Calculated properties

With GGA-PBE, we obtain for NiCoNa₂O₄ [#164] a cell volume per atom of 9.9 Å³/atom. With GFN1-xTB (tight binding), we obtain for monoclinic titanium monoxide [#12] (remark: doubtful: it relaxed to a cell whose proportions differ from the given one's by over 8%) a cell volume per atom of 10.8 Å³/atom. In the lab, TiO (C2/m) shows a volume of 10.80 Å³/atom (diffraction). With GGA-PBEsol, we obtain for TaAlS₄ [#65] (+1% uniaxial strain along [100]) a cell volume per atom of 19.5 Å³/atom. With r²SCAN, we obtain for Sn₃Ge₄Si₃ [#8] a cell volume per atom of 25.4 Å³/atom. Calculations on eta-AuSn4 [Ccce] (-0.5% biaxial strain in the (001) plane) with GGA-PBEsol yield a cell volume per atom of 24.7 Å³/atom. Experimentally, unstrained AuSn4 (Aea2) has a volume of 24.84 Å³/atom (diffraction). With PBEsol+D3(BJ), we obtain for AuAg2In [P-6m2] a cell volume per atom of 17.4 Å³/atom. With r²SCAN+D3(BJ), we obtain for Sn₂MoTaS₈ [#25] a cell volume per atom of 21.1 Å³/atom. With GGA-PBEsol, we obtain for V₂BiAuO₆ [#25] a cell volume per atom of 12.9 Å³/atom. With PET-OMAD-S (machine-learned potential), we obtain for Nb₅C₂N₃ [#71] (+2.4% biaxial strain in the (001) plane) a cell volume per atom of 11.1 Å³/atom. With PET-OMAD-S+D3(BJ) (machine-learned potential), we obtain for Ta3NbO10 [Amm2] a cell volume per atom of 16.9 Å³/atom. Calculations on CsCl-type cobalt monosilicide [#221] with rSCAN yield a cell volume per atom of 10.7 Å³/atom. With PW91, we obtain for AlGaN₂ [#156] (-0.75% biaxial strain in the (0001) plane) a cell volume per atom of 11.3 Å³/atom. With PET-OMAD-S (machine-learned potential), we obtain for ZrSnGe₂Si₂N₈ [#6] (+1.5% biaxial strain in the (010) plane) a cell volume per atom of 13.4 Å³/atom. Calculations on zincblende aluminum phosphide [#216] with PET-OMat-S+D3(BJ) (machine-learned potential) yield a cell volume per atom of 20.3 Å³/atom. Calculations on α-sodium metavanadate [#15] (-0.5% biaxial strain in the (100) plane) with GGA-PBEsol yield a cell volume per atom of 14.0 Å³/atom. When unstrained NaVO3 (Cc) is measured, the volume is 13.74 Å³/atom (diffraction). Calculations on AuPt [#187] with GGA-PBEsol yield a cell volume per atom of 15.9 Å³/atom. Calculations on Zn₄MgS₃Se₂ [#160] with GGA-PBEsol yield a cell volume per atom of 21.1 Å³/atom. With Tersoff (force field), we obtain for Ge₃Si [#186] (-2.4% biaxial strain in the (0001) plane) a cell volume per atom of 21.1 Å³/atom. Calculations on Sb2PI [P3m1] (at 6 GPa) with r²SCAN+D3(BJ) yield a cell volume per atom of 25.3 Å³/atom. With optB86b-vdW, we obtain for Sn₂AgPt [#164] a cell volume per atom of 21.8 Å³/atom. Calculations on Sn₆In₃PdAu₂ [#8] with GGA-PBE yield a cell volume per atom of 26.7 Å³/atom. Calculations on Ta2WTiO8 [Pm] with GGA-PBE yield a cell volume per atom of 11.6 Å³/atom. With GGA-PBE, we obtain for zinc telluride (ZnTe) (-4.5% uniaxial strain along [110]) a cell volume per atom of 28.8 Å³/atom. Experiment gives unstrained ZnTe (F-43m) a volume of 28.22 Å³/atom (diffraction). With GGA-PBE, we obtain for NiHo₂S₄ [#62] a cell volume per atom of 20.2 Å³/atom. Calculations on In₃P₂As [#156] (P3m1 order with 17% unlike pairs) with GFN1-xTB (tight binding) yield a cell volume per atom of 27.1 Å³/atom. Calculations on Al₃AsP₂ [#156] with PBEsol+D3(BJ) yield a cell volume per atom of 20.8 Å³/atom. With GGA-PBEsol, we obtain for CrRb₃F₆ [#139] a cell volume per atom of 19.1 Å³/atom. Calculations on NbBiSr₂O₆ [#25] with GGA-PBEsol yield a cell volume per atom of 16.6 Å³/atom. Calculations on GaInAsSb [#160] with GGA-PBEsol yield a cell volume per atom of 28.4 Å³/atom. With GFN1-xTB (tight binding), we obtain for GeSi₂ [#8] a cell volume per atom of 22.7 Å³/atom. With vdW-DF-cx, we obtain for Cd₂SSe [#115] (-1.5% biaxial strain in the (001) plane) a cell volume per atom of 27.0 Å³/atom. With PET-MAD-S 1.6 (machine-learned potential), we obtain for MoWN₂ [#156] (-4.5% biaxial strain in the (0001) plane) a cell volume per atom of 11.3 Å³/atom.